Computed values

cubic perovskite CsCdF₃ by r2SCAN => volume per atom 18.1 Å³/atom
B2 ScAl by SevenNet-l3i5 (machine-learned potential) => volume per atom 19.3 Å³/atom
TaNbWVO8 (Pm) by LDA => volume per atom 10.8 Å³/atom
YRe$_2$SiC (Cmcm) by PBEsol => volume per atom 15.3 Å³/atom
ZnSnO$_3$ (C2/m) by MACE-MPA-0 (machine-learned potential) => volume per atom 14.1 Å³/atom
3C-SiC by PBE => volume per atom 10.5 Å³/atom; vs measured: volume = 10.35 Å³/atom (diffraction)
InGaAl2P4 (R3m) by PBE+D3(BJ) => volume per atom 21.6 Å³/atom
GaAlO$_3$ (R32) by RPBE => volume per atom 9.7 Å³/atom
GeTiO$_4$ (Pmmm) by rigid-ion Morse (force field) => volume per atom 9.9 Å³/atom
Ta3CN2 (Cm) by PBEsol => volume per atom 10.8 Å³/atom
Bi$_2$Te$_2$Se (R$\bar{3}$m) by PBE+D3(BJ) => volume per atom 31.7 Å³/atom
Al$_6$AsP$_2$Sb$_3$ (P31m) by PBE => volume per atom 25.7 Å³/atom
spinel CdAl2O4 (Fd-3m) by MACE-MPA-0 (machine-learned potential) => volume per atom 10.8 Å³/atom
YIrCoSi$_2$ (I$\bar{4}$m2) by PET-OMat-S (machine-learned potential) => volume per atom 15.7 Å³/atom
rhombohedral LaAlO$_3$ (R$\bar{3}$c) by PET-MAD-S 1.6 (machine-learned potential) => volume per atom 10.8 Å³/atom; vs measured: volume = 11.05 Å³/atom (diffraction)
PbSiC2 (P3m1) by MACE-MPA-0 (machine-learned potential) => volume per atom 14.6 Å³/atom